DFT results

Formula & Space group & Theory & Remark & Result & observed \\
\hline
monolayer WSeS stacked on monolayer PdSe$_{2}$ & - & HSE06 with r2SCAN's spin-orbit shift & - & calculated energy gap of PdSe$_{2}$ 2.25 eV; calculated energy gap of WSeS 1.90 eV & - \\
Imm2 Cu2SnTe3(101) on P-3m1 Ge2Sb2Te5(0001) & - & r2SCAN+rVV10 & this method failed a lab check: work of separation & work of interfacial separation 0.412 J m⁻² & - \\
Pnnm PtGe$_{2}$(010) on a R$\bar{3}$m Sr$_{3}$V$_{2}$O$_{8}$(01$\bar{1}$2) substrate & - & r2SCAN+rVV10 & this method failed a lab check: work of separation & work of interfacial separation 0.842 J m⁻² & - \\
Sr0.5Ca0.5SnO3/LaAl0.75Y0.25O3 on SrTiO3(001) & - & a dielectric-dependent hybrid with spin–orbit coupling & - & E$_{v}$(Sr$_{0.5}$Ca$_{0.5}$SnO$_{3}$) - E$_{v}$(LaAl$_{0.75}$Y$_{0.25}$O$_{3}$) -0.687 eV; calculated energy gap of Sr$_{0.5}$Ca$_{0.5}$SnO$_{3}$ 5.00 eV; calculated energy gap of LaAl$_{0.75}$Y$_{0.25}$O$_{3}$ 6.40 eV & - \\
SrAu2 & P6/mmm & r²SCAN & - & volume 25.4 Å3/atom & SrAu2 (Imma): volume 24.15 Å³/atom (diffraction) \\
monolayer MoTeS stacked on monolayer WSTe & - & r2SCAN+rVV10 with HSE06 band edges & unreliable, as it has next to no gap; this method failed a lab check: barrier for holes & E$_{v}$(WSTe) - E$_{v}$(MoTeS) 1.15 eV & - \\
Pnma SrZrO$_{3}$(010) covered by Fm$\bar{3}$m Ag(100) & - & r2SCAN+rVV10 with HSE06 band edges & this method failed a lab check: a barrier's change between two metals on one substrate & φ$_{Bn}$ 1.82 eV; φ$_{Bp}$ 3.48 eV & - \\
InAs0.375P0.625/In0.8125Al0.1875As0.75P0.25 on InP(001) & - & HSE06 with spin–orbit coupling & - & E$_{c}$(In$_{0.8125}$Al$_{0.1875}$As$_{0.75}$P$_{0.25}$) - E$_{c}$(InAs$_{0.375}$P$_{0.625}$) 0.0768 eV; E$_{v}$(InAs$_{0.375}$P$_{0.625}$) - E$_{v}$(In$_{0.8125}$Al$_{0.1875}$As$_{0.75}$P$_{0.25}$) -0.0466 eV; calculated energy gap of InAs$_{0.375}$P$_{0.625}$ 0.956 eV; calculated energy gap of In$_{0.8125}$Al$_{0.1875}$As$_{0.75}$P$_{0.25}$ 0.986 eV & - \\
Fd-3m LaRh2(110) on Pnma Ru2Si(010) & - & r2SCAN+rVV10 & - & work of interfacial separation 3.72 J m⁻²; minimum interfacial distance 2.31 Å; contact potential difference -1.02 eV & - \\
R3m MoS$_{2}$(0001) on an I4$_{1}$22 CdAs$_{2}$(100) substrate & - & r2SCAN+rVV10 & - & work of interfacial separation 0.325 J m⁻²; minimum interfacial distance 2.76 Å; interface dipole (ID) 0.252 eV & - \\
monolayer GeH stacked on monolayer PtSe$_{2}$ & - & r2SCAN+rVV10 with HSE06 band edges & - & E$_{c}$(GeH) - E$_{c}$(PtSe$_{2}$) 0.954 eV & - \\
Fm$\bar{3}$m Rh(110) on an Ia$\bar{3}$ Dy$_{2}$O$_{3}$(110) substrate & - & r2SCAN+rVV10 & - & minimum interfacial distance 2.03 Å; interface dipole (ID) 1.90 eV & - \\
R$\bar{3}$c AlF$_{3}$(10$\bar{1}$1) covered by Fm$\bar{3}$m Au(111), lattice match 2 & - & r2SCAN+rVV10 with HSE06 band edges & this method failed a lab check: a barrier's change between two metals on one substrate & φ$_{Bn}$ 2.23 eV; φ$_{Bp}$ 8.52 eV & - \\
Cr$_{3}$Si–Ge(001) interface & - & r2SCAN with HSE06 band edges & - & φ$_{Bn}$ 0.493 eV; φ$_{Bp}$ 0.159 eV & - \\
F-43m NbRuSb(110) on I-42d CuInS2(110) & - & r2SCAN+rVV10 with HSE06 band edges & - & E$_{v}$(NbRuSb) - E$_{v}$(CuInS$_{2}$) 0.190 eV; E$_{c}$(NbRuSb) - E$_{c}$(CuInS$_{2}$) -0.00539 eV & - \\
F$\bar{4}$3m ZnS(110) with a F$\bar{4}$3m ZnSe(110) overlayer & - & r2SCAN+rVV10 with HSE06 band edges & - & E$_{v}$(ZnSe) - E$_{v}$(ZnS) 0.701 eV; E$_{c}$(ZnSe) - E$_{c}$(ZnS) -0.361 eV & - \\
Fm-3m Pd(111) on P63/mmc WS2(0001) & - & r2SCAN+rVV10 & - & minimum interfacial distance 2.41 Å; interface dipole (ID) 0.457 eV & - \\
Pm$\bar{3}$m AuZn(110) on a Fm$\bar{3}$m SrS(100) substrate & - & r2SCAN+rVV10 & this method failed a lab check: work of separation & work of interfacial separation 0.691 J m⁻² & - \\
monolayer MoSSe (Se side down) on Ir(100) & - & r2SCAN+rVV10 with HSE06 band edges & this method failed a lab check: a barrier's change between two contacts, against spectra & φ$_{Bn}$ 0.974 eV; φ$_{Bp}$ 0.973 eV & - \\
P-3m1 SrMg2N2(10-11) on P42/mnm TiO2(100) & - & r2SCAN+rVV10 & - & work of interfacial separation 0.810 J m⁻²; minimum interfacial distance 2.09 Å; interface dipole (ID) -2.10 eV & - \\
P-3m1 Pr2O3(01-11) on I-42d AgGaTe2(110) & - & r2SCAN+rVV10 & - & work of interfacial separation 0.753 J m⁻²; minimum interfacial distance 1.85 Å; interface dipole (ID) -1.32 eV & - \\
Pnma Sb$_{2}$S$_{3}$(100) on a Pnma YCrO$_{3}$(001) substrate & - & r2SCAN+rVV10 & - & work of interfacial separation 0.776 J m⁻²; minimum interfacial distance 2.19 Å; interface dipole (ID) 0.0837 eV & - \\
Fm-3m ZrO2(110) on I-42d CuGaS2(110) & - & r2SCAN+rVV10 with HSE06 band edges & - & E$_{v}$(ZrO$_{2}$) - E$_{v}$(CuGaS$_{2}$) -2.55 eV; E$_{c}$(ZrO$_{2}$) - E$_{c}$(CuGaS$_{2}$) 0.263 eV & - \\
I4/mmm TiAl$_{3}$(101) on a P4$_{2}$/mnm NiF$_{2}$(101) substrate & - & r2SCAN+rVV10 & - & minimum interfacial distance 1.89 Å; interface dipole (ID) -0.702 eV & - \\